DFT results

[HSE06 hybrid DFT] rock salt lithium iodide: V/N = 27 Å3/atom; vs lab value: volume 27.00 Å³/atom (diffraction)
[PET-OMAD-S (machine-learned potential)] SrSnS2 [Cm]: V/N = 26 Å3/atom
[DFT (PBEsol)] VTi2C3 [I4/mmm, no. 139]: V/N = 9 Å3/atom
[MACE-MPA-0 (machine-learned potential)] MgCs2I4 [I4/mmm, no. 139]: V/N = 48 Å3/atom
[SevenNet-0 (machine-learned potential)] Fe3Co3Ni [Fmm2]: V/N = 10 Å3/atom
[r2SCAN meta-GGA] SnCa2S3O [Pmc21, no. 26]: V/N = 20 Å3/atom
[DFT (PBEsol)] InZnNi4Hf2 [P-3m1, no. 164]: V/N = 15 Å3/atom
[r2SCAN meta-GGA] Mo3CrB4 [Cm, no. 8]: V/N = 10 Å3/atom
[CHGNet 0.3.0 (machine-learned potential)] AlCe [Cmcm, no. 63]: V/N = 23 Å3/atom
[r2SCAN meta-GGA] Ta2RuCN2 [Pm]: V/N = 12 Å3/atom
[PET-OMat-S (machine-learned potential)] W2MoTaB2 [Cmmm, no. 65]: V/N = 13 Å3/atom
[HISS] Nb3Hf3B4 [Amm2, no. 38]: V/N = 13 Å3/atom
[PET-OMat-S (machine-learned potential)] In5AlP6 [Pm]: V/N = 25 Å3/atom
[DFT (PBEsol)] Nb4Si4Bi3Sb [I4mm]: V/N = 19 Å3/atom
[r2SCAN meta-GGA] Zn3Pt3PdSc2 [Cm, no. 8]: V/N = 16 Å3/atom
[r2SCAN meta-GGA] Cd7ZnHg2S4Se6 [Cm, no. 8]: V/N = 27 Å3/atom
[DFT (PBEsol)] Ga3Al2Sb3Se3 [Pmm2, no. 25]: V/N = 28 Å3/atom
[r2SCAN meta-GGA] Mg4Sc5Al [P4/mmm]: V/N = 22 Å3/atom
[r2SCAN+D3(BJ)-ATM] AuNa3O2 [P42/mnm, no. 136]: V/N = 17 Å3/atom; vs lab value: volume 17.97 Å³/atom (diffraction)
[optB86b-vdW] NiY6SiGe [P-6, no. 174]: V/N = 24 Å3/atom
[MACE-MPA-0 (machine-learned potential)] Sn4Ni [P4/nbm, no. 125]: V/N = 23 Å3/atom
[DFT (PBEsol)] MoMnP2 [P63/mmc, no. 194]: V/N = 13 Å3/atom
[MS1] Ag2SrBaSb2Se6 [Pm, no. 6]: V/N = 28 Å3/atom
[r2SCAN meta-GGA] Ni2V4P3 [Amm2, no. 38]: V/N = 12 Å3/atom